Calculated properties

Nb2O5 (Pmmn) was studied in GGA-PBEsol, where its volume equals 13.9 Å³/atom. As measured, Nb2O5 (C2/c) has a volume of 11.91 Å³/atom (diffraction).

GeSiN<sub>2</sub>O (Cm) was studied in PET-OMAD-S (machine-learned potential), where its volume equals 12.8 Å³/atom.

Within GGA-PBEsol, GaSb (I-4m2) (at 1 GPa) is found to have a volume of 22.4 Å³/atom.

PtAu (Pm-3m) was studied in GGA-PBE, where its volume equals 16.8 Å³/atom.

Hg<sub>5</sub>S<sub>3</sub>Se<sub>2</sub> (R-3m) was studied in GGA-PBEsol, where its volume equals 21.4 Å³/atom.

Within GGA-PBE, gamma′-TaCo<sub>3</sub> is found to have a volume of 12.1 Å³/atom. In experiments on TaCo3 (Pm-3m), the volume is 12.36 Å³/atom (diffraction).

gamma-TiCu (P4/nmm) (P = 6 GPa) was studied in PET-OMAD-S (machine-learned potential), where its volume equals 13.3 Å³/atom. As measured, TiCu (P4/nmm) at ambient pressure has a volume of 14.22 Å³/atom (diffraction).

TiNBr (Cmmm) (P = 6 GPa) was studied in PET-OMat-S (machine-learned potential), where its volume equals 15.6 Å³/atom. Experiment gives TiNBr (Pmmn) at ambient pressure a volume of 18.26 Å³/atom (diffraction).

CaZrAs<sub>2</sub> (R-3m) was studied in MACE-MPA-0 (machine-learned potential), where its volume equals 23.3 Å³/atom.

Within GGA-PBEsol, L12 Ni3Fe (Pm-3m) (at 7.5 GPa) is found to have a volume of 10.3 Å³/atom. In experiments on Ni3Fe (Pm-3m) at ambient pressure, the volume is 11.14 Å³/atom (diffraction).

W<sub>2</sub>NbMoGe<sub>2</sub>Si<sub>6</sub> (Pm) (biaxial ε<sub>∥</sub> = -2%, (001) plane) was studied in PET-MAD-S 1.6 (machine-learned potential), where its volume equals 13.6 Å³/atom.

CaAg (Cmcm) (biaxial ε<sub>∥</sub> = +0.5%, (001) plane) was studied in DFT-LDA, where its volume equals 24.9 Å³/atom. Experimentally, unstrained CaAg (Cmcm) has a volume of 27.05 Å³/atom (diffraction).

Within r2SCAN meta-GGA, TiMoN<sub>2</sub> (R-3m) (P = 12 GPa) is found to have a volume of 9.5 Å³/atom.

LaAlGe (I41md) was studied in SevenNet-l3i5 (machine-learned potential), where its volume equals 23.7 Å³/atom. In the lab, LaAlGe (I41md) shows a volume of 23.23 Å³/atom (diffraction).

InCrO<sub>3</sub> (R3c) (biaxial ε<sub>∥</sub> = -2%, (10-10) plane) was studied in GGA-PBE, where its volume equals 11.0 Å³/atom.

SnSi<sub>3</sub> (P2<sub>1</sub>/m) was studied in GGA-PBEsol, where its volume equals 22.9 Å³/atom.

CsY<sub>2</sub>CAs (P4mm) was studied in PET-MAD-S 1.6 (machine-learned potential), where its volume equals 34.8 Å³/atom.

S (Pmma) was studied in PET-MAD-S 1.6 (machine-learned potential), where its volume equals 19.9 Å³/atom. In experiments on S (Fddd), the volume is 25.76 Å³/atom (298 K, diffraction).

LiI (Fm-3m) (at 3 GPa) was studied in r2SCAN+D3(BJ), where its volume equals 23.9 Å³/atom. In the lab, LiI (Fm-3m) at ambient pressure shows a volume of 27.00 Å³/atom (diffraction).

Within PBE+D3(BJ), rock-salt LuS (biaxial ε<sub>∥</sub> = -1%, (110) plane) is found to have a volume of 18.4 Å³/atom. Measurements on unstrained LuS (Fm-3m) find a volume of 19.21 Å³/atom (diffraction).

Within DFT-LDA, Ni<sub>4</sub>SiGe<sub>3</sub> (Pmn2<sub>1</sub>) (+3% [001] uniaxial strain) is found to have a volume of 12.6 Å³/atom.

Within DFT-LDA, wurtzite ZnTe (P6<sub>3</sub>mc) is found to have a volume of 27.3 Å³/atom. Experimentally, it has a volume of 27.59 Å³/atom (diffraction).

Y2GeO5 (C2/c) (-1.2% biaxial strain in the (100) plane) was studied in GGA-PBEsol, where its volume equals 13.7 Å³/atom. When unstrained Y2GeO5 (C2/c) is measured, the volume is 14.09 Å³/atom (300 K, diffraction).

Al5P4As (I-4m2) was studied in GGA-PBE, where its volume equals 21.4 Å³/atom.

KScTi<sub>2</sub>O<sub>6</sub> (Amm2) was studied in GGA-PBE, where its volume equals 12.3 Å³/atom.

Within GGA-PBEsol, Pb3CdTe4 (Imma) is found to have a volume of 31.9 Å³/atom.

Within GFN1-xTB (tight binding), Ge-IV is found to have a volume of 22.6 Å³/atom. When Ge (Fd-3m) is measured, the volume is 22.64 Å³/atom (298 K, diffraction).

CdInGaS<sub>4</sub> (P222) was studied in r2SCAN meta-GGA, where its volume equals 24.4 Å³/atom. Experiment gives CdInGaS4 (P3m1) a volume of 24.13 Å³/atom (diffraction).

Within EAM (force field), MoAl<sub>2</sub> (I4<sub>1</sub>/amd) (P = 4 GPa) (remark: doubtful: it relaxed to a cell whose proportions differ from the given one's by over 8%) is found to have a volume of 16.3 Å³/atom.

IrCo2 (C2/m) was studied in MACE-MPA-0 (machine-learned potential), where its volume equals 12.4 Å³/atom.

Within SevenNet-l3i5 (machine-learned potential), B2 ScCd (Pm-3m) is found to have a volume of 22.3 Å³/atom.

NiAsSe (P2<sub>1</sub>3) (P = 16 GPa) was studied in GGA-PBE, where its volume equals 15.0 Å³/atom. In the lab, NiAsSe (P213) at ambient pressure shows a volume of 16.66 Å³/atom (diffraction).